Relaxed structures from a DFT study of Cd on Li's site in LiNbO3 (R3c)

They can include metastable forms and reference structures, such as a clean host or a free molecule. Learned potentials proposed many of the starting structures, and made any amorphous part.

A periodic cell (CdLi15Nb16O48, net moment 1 μB), relaxed in DD-RSH-CAM with forces of up to 0.15 eV/Å left:
80
Lattice="-5.1376 -8.8986 0 -10.2753 0 0 -5.1376 -2.9662 -9.2559" pbc="T T T"
Nb -17.877 -10.373 -8.57
Nb -15.405 -6.041 -8.592
Nb -12.903 -10.319 -8.532
Nb -10.273 -5.923 -8.514
O -9.291 -10.613 -7.67
O -9.276 -7.226 -7.653
O -11.903 -6.16 -7.652
O -6.727 -2.729 -7.681
O -14.493 -10.588 -7.643
O -17.36 -8.869 -7.606
O -12.225 -8.85 -7.642
O -14.393 -7.26 -7.64
O -6.777 -6.177 -7.634
O -14.87 -4.434 -7.627
O -9.649 -4.41 -7.643
O -11.816 -2.792 -7.641
Li -10.238 -8.925 -6.993
Li -12.881 -4.461 -7.008
Li -7.677 -4.437 -7.003
Li -15.418 -8.901 -6.914
Nb -7.665 -7.388 -6.26
Nb -5.1 -2.974 -6.267
Nb -12.848 -7.415 -6.209
Nb -10.286 -2.968 -6.207
O -10.874 -10.333 -5.369
O -13.779 -3.208 -5.356
O -16.034 -10.352 -5.332
O -13.847 -8.712 -5.331
O -8.721 -8.667 -5.314
O -16.35 -7.638 -5.325
O -11.228 -7.624 -5.325
O -13.477 -5.899 -5.347
O -8.338 -5.885 -5.328
O -11.279 -4.276 -5.327
O -6.164 -4.202 -5.33
O -8.664 -3.169 -5.338
Li -17.982 -10.378 -4.685
Li -12.801 -10.382 -4.683
Li -10.261 -5.942 -4.669
Li -5.154 -5.898 -4.682
Nb -10.252 -8.904 -3.983
Nb -7.709 -4.492 -3.984
Nb -15.41 -8.889 -3.894
Nb -12.825 -4.457 -3.93
O -11.883 -9.157 -3.061
O -6.681 -5.727 -3.064
O -12.251 -2.943 -3.057
O -6.752 -9.125 -3.002
O -14.794 -7.397 -2.986
O -9.684 -7.407 -2.997
O -11.855 -5.75 -3.025
O -9.344 -4.679 -3.015
O -4.205 -4.676 -3.045
O -7.127 -2.946 -2.983
O -9.29 -1.275 -2.988
O -4.125 -1.322 -3.048
Li -5.151 -2.98 -2.365
Li -12.814 -7.475 -2.325
Li -7.667 -7.4 -2.345
Li -10.297 -2.948 -2.332
Nb -10.234 -5.917 -1.675
Nb -7.61 -1.539 -1.677
Nb -5.112 -5.844 -1.63
Nb -2.671 -1.495 -1.635
O -13.315 -8.819 -0.765
O -6.233 -7.121 -0.778
O -11.297 -1.837 -0.777
O -8.324 -8.881 -0.706
O -11.285 -7.168 -0.666
O -13.83 -6.141 -0.687
O -8.657 -6.148 -0.7
O -10.889 -4.425 -0.691
O -5.773 -4.378 -0.721
O -3.605 -2.806 -0.722
O -8.72 -2.695 -0.661
O -6.039 -1.712 -0.709
Cd -15.399 -8.916 -0.224
Li -10.282 -8.896 -0.024
Li -7.685 -4.418 -0.027
Li -2.565 -4.433 -0.013

A periodic cell (CdLi15Nb16O48, net moment 1 μB), relaxed in DD-RSH-CAM with forces of up to 0.14 eV/Å left:
80
Lattice="-5.1376 -8.8986 0 -10.2753 0 0 -5.1376 -2.9662 -9.2559" pbc="T T T"
Li -7.717 -7.385 -9.237
Nb -15.404 -6.053 -8.597
Nb -17.895 -10.35 -8.536
Nb -12.904 -10.321 -8.528
Nb -10.28 -5.927 -8.516
O -9.279 -10.6 -7.682
O -12.225 -8.847 -7.652
O -9.295 -7.231 -7.652
O -11.911 -6.15 -7.657
O -6.735 -2.724 -7.668
O -14.497 -10.587 -7.645
O -17.325 -8.859 -7.636
O -14.384 -7.263 -7.638
O -6.846 -6.182 -7.598
O -14.858 -4.368 -7.612
O -9.658 -4.408 -7.646
O -11.824 -2.785 -7.644
Li -10.241 -8.925 -6.966
Li -12.901 -4.448 -7.01
Li -7.683 -4.446 -6.989
Li -15.404 -8.883 -6.909
Nb -7.663 -7.34 -6.254
Nb -12.852 -7.409 -6.215
Nb -10.282 -2.964 -6.211
Nb -5.11 -3.013 -6.241
O -10.862 -10.327 -5.393
O -8.718 -8.684 -5.362
O -16.031 -10.351 -5.333
O -13.847 -8.706 -5.334
O -16.356 -7.637 -5.318
O -11.225 -7.62 -5.339
O -13.476 -5.895 -5.346
O -8.348 -5.873 -5.302
O -11.278 -4.269 -5.329
O -6.168 -4.237 -5.329
O -13.778 -3.204 -5.334
O -8.661 -3.172 -5.336
Li -17.99 -10.367 -4.687
Li -12.789 -10.367 -4.685
Li -10.271 -5.94 -4.651
Li -5.154 -5.913 -4.665
Nb -10.244 -8.892 -3.993
Nb -15.41 -8.891 -3.901
Nb -12.823 -4.456 -3.932
Nb -7.725 -4.466 -3.936
O -11.863 -9.151 -3.092
O -12.245 -2.947 -3.054
O -4.111 -1.309 -3.055
O -6.744 -9.13 -3
O -14.801 -7.392 -2.993
O -9.655 -7.388 -3.041
O -11.842 -5.763 -3.041
O -6.694 -5.716 -3.05
O -9.339 -4.665 -3.018
O -4.198 -4.681 -3.043
O -7.086 -2.925 -3.037
O -9.276 -1.275 -2.998
Li -5.135 -2.966 -2.361
Li -12.822 -7.482 -2.338
Li -7.674 -7.396 -2.337
Li -10.306 -2.944 -2.339
Nb -7.62 -1.536 -1.66
Nb -10.28 -5.945 -1.636
Nb -5.103 -5.845 -1.626
Nb -2.669 -1.5 -1.638
O -13.312 -8.821 -0.792
O -6.224 -7.125 -0.775
O -11.28 -1.855 -0.784
O -8.311 -8.884 -0.706
O -11.268 -7.236 -0.707
O -8.67 -6.152 -0.708
O -13.813 -6.145 -0.692
O -10.927 -4.471 -0.736
O -5.771 -4.381 -0.724
O -3.605 -2.804 -0.725
O -8.673 -2.713 -0.694
O -6.031 -1.71 -0.727
Cd -15.399 -8.926 -0.2
Li -7.689 -4.433 -0.012
Li -5.14 -0.015 -0.02
